First-principles data

compound & symmetry & system & method & remark & calculated E$_{gap}$ [eV] & lab value \\
\hline
Li$_4$Co$_3$IrTe$_8$ & R$\bar{3}$m, No. 166 & - & r²SCAN & doubtful: the gap is so narrow that the bands may be crossed or inverted & 0.02 & - \\
Cd2Be3S3Se2 & Imm2 & - & evGW@r2SCAN & - & 3.28 & - \\
NiCu$_6$Zn & P4/mmm, No. 123 & +1.5% (001) biaxial strain & SCAN & - & 0.00 & - \\
Zn$_4$SSe$_2$Te & Pmm2, No. 25 & at 2 GPa & HSE06@PBE & - & 1.95 & - \\
Sr2AgAuBi2 & P-4m2 & +2% uniaxial strain along [100], other dimensions held & HSE06 & - & 0.00 & - \\
In$_3$AlP$_2$Sb$_2$ & P3m1, No. 156 & - & PBEsol & - & 0.00 & - \\
Cu4Ag5 & I4/mmm & - & r²SCAN & - & 0.00 & - \\
CdZrSi$_2$O$_7$ & C2, No. 5 & uniaxial strain ∥ [100]: -4.5% & GW (G0W0@HSE06) & - & 6.53 & - \\
MoW$_2$Se$_4$Te$_2$ & P3m1, No. 156 & - & HSE06 & - & 1.15 & - \\
HfZrMoSe6 & R3 & - & LDA & - & 0.00 & - \\
SrZrF$_6$ & R$\bar{3}$, No. 148 & - & r²SCAN & - & 7.87 & - \\
HfZr$_2$N & Cmc2$_1$, No. 36 & -3% (010) biaxial strain & LDA & - & 0.00 & - \\
PdSe2 & P21/c & - & optPBE-vdW & - & 0.33 & PdSe2 (layered pentagonal, Pbca): band gap 0.5 eV (optical transmission and reflection) \\
NbIr$_2$Co & Cmcm, No. 63 & - & HSEsol & - & 0.00 & - \\
SC16 GaAs & Pa$\bar{3}$, No. 205 & [111] axis strained by -4.5%, remaining dimensions unchanged & N12 & - & 0.00 & unstrained GaAs (cubic, F-43m): band gap 1.42 eV (direct) \\
Mg$_3$MnO$_4$ & Cmmm, No. 65 & at the lattice parameters of Mg$_3$CuO$_4$ & HISS & - & 4.83 & - \\